Computed values

[r2SCAN] Nb2Cr3 (I4/mmm, No. 139): atomic volume = 14 Å³ per atom
[OFR2] Mg3HfAu4 (P4/mmm, No. 123): atomic volume = 18 Å³ per atom
[PBEsol] ordered In0.8Al0.2P0.8Sb0.2 (R3m, No. 160), -1% uniaxial strain along [0001]: atomic volume = 26 Å³ per atom
[r2SCAN] Sn3PbO8 (Pm, No. 6), +2% biaxial strain in the (001) plane: atomic volume = 12 Å³ per atom
[SevenNet-l3i5 (machine-learned potential)] RhAu4 (Immm, No. 71): atomic volume = 17 Å³ per atom
[rev-vdW-DF2] SrCl2 (R-3m, No. 166): atomic volume = 30 Å³ per atom [expt.: SrCl2 (Fm-3m): volume 28.23 Å³/atom (diffraction)]
[PBEsol] NiPd2CuSn4 (C2/m): atomic volume = 19 Å³ per atom
[HSE06] BaHTeI (P63mc, No. 186): atomic volume = 39 Å³ per atom
[SevenNet-0 (machine-learned potential)] Rh2AuGe (Fm-3m, No. 225): atomic volume = 15 Å³ per atom
[PBEsol] Ti3CrGe4 (R-3m, No. 166): atomic volume = 16 Å³ per atom
[PBEsol] ordered SrInAs0.25P0.75 (Pm, No. 6): atomic volume = 27 Å³ per atom
[HSE06+D3] ZrSnPtSe6 (P3m1, No. 156), +2% biaxial strain in the (0001) plane: atomic volume = 25 Å³ per atom
[r2SCAN] ordered Ba3Si0.5Ge0.5O (I-42m, No. 121), +1.5% uniaxial strain along [110]: atomic volume = 31 Å³ per atom
[LDA] ordered In0.5Ga0.5S0.5Se0.5 (P3m1, No. 156): atomic volume = 24 Å³ per atom
[SevenNet-l3i5 (machine-learned potential)] Fe6Co2Pt3Ni (Amm2, No. 38), +1.5% biaxial strain in the (100) plane: atomic volume = 13 Å³ per atom
[PBEsol] AuAl8 (I4/mmm), -0.75% biaxial strain in the (100) plane: atomic volume = 16 Å³ per atom
[PET-OMAD-S (machine-learned potential)] ZnTe (P63mc, No. 186), started as P63mc (form 1): atomic volume = 28 Å³ per atom [expt.: ZnTe (F-43m): volume 28.22 Å³/atom (diffraction)]
[PBEsol] Ga2Si2O7 (C2/m): atomic volume = 10 Å³ per atom
[PBEsol] CdMnGe (P4/nmm): atomic volume = 16 Å³ per atom
[rev-vdW-DF2] BiZnPTe (R-3m, No. 166), -0.5% biaxial strain in the (0001) plane: atomic volume = 26 Å³ per atom
[r2SCAN+D3(BJ)] HfTaTeSSe2 (C2/m), -0.8% biaxial strain in the (010) plane: atomic volume = 24 Å³ per atom
[PBEsol] La2AlSi (Amm2), -1.5% biaxial strain in the (010) plane: atomic volume = 26 Å³ per atom
[MACE-MPA-0 (machine-learned potential)] SnGa4S7 (Pc), +2% biaxial strain in the (001) plane: atomic volume = 25 Å³ per atom [expt.: unstrained SnGa4S7 (Pc): volume 22.91 Å³/atom (293 K, diffraction)]
[r2SCAN] Ti3Co3Si2Ge (P-6, No. 174): atomic volume = 13 Å³ per atom